Computed values

* PtYb (space group Pm-3m, #221), +2.4% biaxial strain in the (111) plane: AM05 (remark: doubtful: the average over energy may be far from the value at the Fermi level itself, and can even change the other way) electronic DOS in a window of about ±0.2 eV centered on the Fermi energy 10.10 states/eV per atom
* Be2GeSiAs4 (space group I-4): AK13 calculated band gap Eg 1.38 eV
* Co2Fe3Ni2Pt (space group Fmmm, #69): PET-OMat-S (machine-learned potential) (remark: without LO-TO splitting) top zone-centre optical mode 288 cm^-1
* Au8Fe3 (space group C2/m, #12), spins ferromagnetic: rVV10 magnetization M 0.84 μ_B/atom
* Cd2S2SeTeZn2 (space group Amm2, #38): DFT-PBEsol hole effective mass (harmonic mean over directions) 0.201 m0
* ZrCo3Ge2Si2 (space group Pm): DFT-HSE06 (remark: doubtful: it relaxed to a cell whose proportions differ from the given one's by over 8%) electronic DOS in a window of about ±0.2 eV centered on the Fermi energy 0.390 states/eV per atom, G_VRH 54.60 GPa, VRH Young's modulus 146.6 GPa, Poisson's ratio from the Hill-averaged bulk and shear moduli 0.342, polycrystalline longitudinal elastic wave velocity vl 5.629 km/s, polycrystalline shear wave velocity 2.757 km/s
* PSeU (space group P4/nmm, #129): DFT-PBEsol C13 71.48 GPa, C33 122.6 GPa, C44 40.69 GPa, maximum local spin moment 1.820 μB, Poisson's ratio from the Hill-averaged bulk and shear moduli 0.301, polycrystalline longitudinal elastic wave velocity vl 4.102 km/s [measured: ordered moment = 1.35 μB (for U, 4 K, neutron powder diffraction)]
* BiCsS2 (space group R3m, #160): PET-MAD-S 1.6 (machine-learned potential) E_f -0.92 eV atom⁻¹
* Se8SnV2Zr (space group P-3m1, #164), spins ferromagnetic: DFT (LDA) electronic DOS in a window of about ±0.4 eV centered on the Fermi energy 0.532 states/eV per atom, spin polarization around the Fermi energy 64.35 %, maximum local spin moment 1.279 μB
* I5LiRb4 (space group Immm, #71): DFT-PBEsol volume 43.8 A^3/atom
* BiIn2Sb (space group P-4m2, #115): SevenNet-0+D3(BJ) (machine-learned potential) E_f 0.04 eV atom⁻¹
* Cd3SSnTe3 (space group P3m1, #156), +1.6% biaxial strain in the (11-20) plane, other dimensions held: BLYP+D3 calculated band gap Eg 0.00 eV
* CdO4Zn3 (space group Cm, #8): LAK average electron effective mass 0.17 m0
* FeCSi (space group C2/m), spins alternating (010) planes: DFT-r2SCAN magnetization M 0.00 μ_B/atom
* GaIr2Sc (space group Fm-3m, #225): DFT-r2SCAN ⟨dNN⟩ 2.694 Å, lattice parameter along the a axis 6.222 Å, average of the 8 shortest interatomic distances from the Ga site 2.694 Å
* AgPSe (space group Pnma), +1.6% biaxial strain in the (001) plane: DFT-PBEsol electronic DOS in a window of about ±0.4 eV centered on the Fermi energy 0.188 states/eV per atom, ΔE vs. the undeformed cell 2.229 meV per atom, average in-plane stress (tensile positive) 1.022 GPa
* Br2ClCs2ISn (space group Pm, #6): DFT-HSE06 calculated direct band gap 1.218 eV
* Pd3S3SeTe2 (space group P3m1, #156): HSE06+D3(BJ) electronic DOS in a window of about ±0.2 eV centered on the Fermi energy 0.325 states/eV per atom
* Br3HgK (space group Pm-3m, #221), on the lattice of TlHgBr3: DFT-r2SCAN ⟨dNN⟩ 2.996 Å, average of the 12 shortest interatomic distances from the K site 3.913 Å
* CrPd2Ni (space group I-4m2): PBEsol+DMFT largest long-lived d-shell local moment in the paramagnetic state 3.973 μB, instantaneous d-shell moment (maximum over sites) 4.122 μB
* Cr2Cu12Mo (space group I4/m, #87): MVS electronic DOS in a window of about ±0.4 eV centered on the Fermi energy 0.492 states/eV per atom, spin polarization around the Fermi energy 40.28 %, maximum local spin moment 3.587 μB
* MgNSc2 (space group P63/mmc, #194): DFT-HSE06 electronic DOS in a window of about ±0.2 eV centered on the Fermi energy 0.680 states/eV per atom
* CdY (space group Pm-3m, #221): DFT-PBEsol ρ 6.651 g/cm3, ⟨dNN⟩ 3.196 Å, lattice parameter along the a axis 3.691 Å, average of the 8 shortest interatomic distances from the Cd site 3.196 Å [measured: a = 3.719 Å (diffraction)]
* Al6Ga2Ru (space group P-62m, #189): DFT-PBEsol volume 15.8 A^3/atom
* calcium iridate (CaIrO3) (space group P6322, #182), at 2 GPa: DFT-r2SCAN lattice parameter along the a axis 5.439 Å, unit-cell edge length c 5.181 Å, ρ 7.012 g/cm3, ⟨dNN⟩ 2.085 Å, shortest Ir–neighbor distance in the first coordination shell 2.019 Å, longest Ir–X distance (X = first-shell neighbor) 2.019 Å
* Ce2FeNNi (space group P4/mmm, #123): MACE-MPA-0 (machine-learned potential) E_f -0.54 eV atom⁻¹
* TaNb5W4Co2 (space group I4mm): DFT-PBEsol E_f -0.03 eV atom⁻¹
* C2HgN2 (space group I-42d): rev-vdW-DF2 (remark: doubtful: it relaxed to a cell whose proportions differ from the given one's by over 8%) average electron effective mass 1.06 m0
* Al3Ca2MgPd4 (space group P-4m2, #115): MACE-MPA-0 (machine-learned potential) C44 23.29 GPa, Poisson's ratio from the Hill-averaged bulk and shear moduli 0.370, polycrystalline longitudinal elastic wave velocity vl 4.325 km/s, polycrystalline shear wave velocity 1.963 km/s, θD from the mean sound velocity 244.0 K
* Au4Cu3Mn2 (space group C2/m, #12): DFT-HSE06 magnetization M 1.02 μ_B/atom
* Ir4MnSc (space group F-43m, #216), on the lattice of ScMnNi4: PBEsol+DMFT largest long-lived d-shell local moment in the paramagnetic state 3.657 μB, instantaneous d-shell moment (maximum over sites) 3.791 μB
* FrHgLiSe2 (space group I-4m2, #119): DFT-r2SCAN average electron effective mass 0.15 m0